DFT results

[DFT-HSE06] SrPbAsI in Pmm2, at 2 GPa: calculated minimum direct band gap = 1.659 eV
[HSE06@PBE] InS in P6₃/mmc, No. 194: calculated minimum direct band gap = 1.523 eV [experiment: InS (orthorhombic, Pnnm): smallest direct gap 2.58 eV (single crystal, 10 K, optical absorption)]
[DFT-PBEsol] Sc4AlN5 in R-3m (remark: doubtful: the gap is so narrow that the bands may be crossed or inverted): calculated minimum direct band gap = 1.222 eV
[DFT-HSE06] GaTaAs₂Br₂ in Pm, No. 6, under 0.5 GPa pressure: calculated minimum direct band gap = 1.147 eV
[HSE06@PBE] GeTeO₄ in Cmmm, No. 65, keeping the SnTeO₄ lattice: calculated minimum direct band gap = 1.913 eV
[HSE06@PBE] B4N3P in R-3m: calculated minimum direct band gap = 3.947 eV
[DFT-PBE] HfO2 in P42/nmc, -3% biaxial strain in the (001) plane, other dimensions held: calculated minimum direct band gap = 4.754 eV [experiment: unstrained HfO2 (phase not stated): smallest direct gap 5.9 eV]
[DFT-PBE] ordered Mg₀.₅Zn₀.₅S₀.₇₅Se₀.₂₅ in Pm, No. 6: calculated minimum direct band gap = 1.960 eV
[DFT (LDA)] ordered Mg₀.₂Zn₀.₈O in Cm, No. 8, -3.6% (100) biaxial strain, out-of-plane dimension fixed: calculated minimum direct band gap = 1.286 eV [experiment: Mg0.2Zn0.8O (alloy, Fm-3m): smallest direct gap 4.73 eV (film, abstract says band gap)]
[DFT-HSE06] AlBN₂ in P-6m2, No. 187: calculated minimum direct band gap = 3.667 eV
[GW (G0W0@PBE)] 1T-HfS₂ in P-3m1, No. 164, ε_biax = -1.5% in the (0001) plane: calculated minimum direct band gap = 2.687 eV
[HSE06@PBE] ZnO in P6₃mc, No. 186: calculated minimum direct band gap = 2.507 eV [experiment: ZnO (wurtzite, P63mc): band gap 3.2 eV]
[DFT-PBEsol] ordered InP₀.₅As₀.₅ in P-4m2, No. 115, ε_biax = +0.5% in the (001) plane (remark: doubtful: the gap is so narrow that the bands may be crossed or inverted): calculated minimum direct band gap = 0.059 eV
[DFT-PBEsol] α-TeO₂ in P4₁2₁2, No. 92, -3.6% uniaxial deformation along [110]: calculated minimum direct band gap = 2.785 eV [experiment: unstrained TeO2 (alpha-TeO2 (paratellurite), P41212): smallest direct gap 3.79 eV (powder, diffuse reflectance spectroscopy)]
[DFT-HSE06] WN₂ in P-6m2, No. 187: calculated minimum direct band gap = 2.068 eV
[DFT-PBE] HfZrSi2O8 in I-4m2: calculated minimum direct band gap = 5.018 eV
[PBE0] ordered SrZr₀.₅Ti₀.₅O₃ in P4mm, No. 99: calculated minimum direct band gap = 4.915 eV
[revPBE] WGeSiO₆ in P2, No. 3: calculated minimum direct band gap = 0.973 eV
[DFT-r2SCAN] ordered YSc₀.₅Al₀.₅N₂ in P2/m, No. 10, under 6 GPa pressure: calculated minimum direct band gap = 0.606 eV
[PBE+U] HfTi3O8 in Cmmm, +3% biaxial strain in the (100) plane: calculated minimum direct band gap = 2.258 eV
[GFN1-xTB (tight binding)] GaB₃N₂P₂ in Pmm2, No. 25 (remark: doubtful: the gap is so narrow that the bands may be crossed or inverted): calculated minimum direct band gap = 0.296 eV
[DFT-PBE] 4H-SiC, under 9 GPa pressure: calculated minimum direct band gap = 3.534 eV [experiment: SiC (cubic, F-43m) at ambient pressure: smallest direct gap 6.0 eV (300 K)]
[mBJ] Cd2HgS2Se in P3m1: calculated minimum direct band gap = 1.332 eV
[PBE0] tetragonal PbTiO₃: calculated minimum direct band gap = 4.584 eV
[DFT-HSE06] KScSTe in R3m, No. 160: calculated minimum direct band gap = 2.289 eV
[HSE06@PBE] Na3PS4 in I-43m, +3% uniaxial strain along [111]: calculated minimum direct band gap = 3.290 eV [experiment: unstrained Na3PS4 (P-421c): band gap 4.05 eV (powder, UV-vis diffuse reflectance)]
[DFT-PBE] Pb₂LaNbO₆ in Pmm2, No. 25, -2% uniaxial deformation along [001]: calculated minimum direct band gap = 2.130 eV
[HSEsol] ScGe₂SbSe₅ in P3m1, No. 156: calculated minimum direct band gap = 0.910 eV
[HSEsol] ordered Ga₀.₅Al₀.₅N in P4/mmm, No. 123: calculated minimum direct band gap = 3.573 eV
[GW (G0W0@PBE)] cubic BaTiO3 in Pm-3m, on the lattice of PbTiO3: calculated minimum direct band gap = 3.220 eV [experiment: unstrained BaTiO3 (Pm-3m): band gap 3.41 eV (thermal gap from high-temperature equilibrium conductivity (above 600 C), conductivity minimum vs PO2)]
[WC] thortveitite-type Mg₂As₂O₇, +2% uniaxial deformation along [100]: calculated minimum direct band gap = 2.852 eV
[DFT-HSE06] Ge₃SSeTe in P3m1, No. 156: calculated minimum direct band gap = 0.650 eV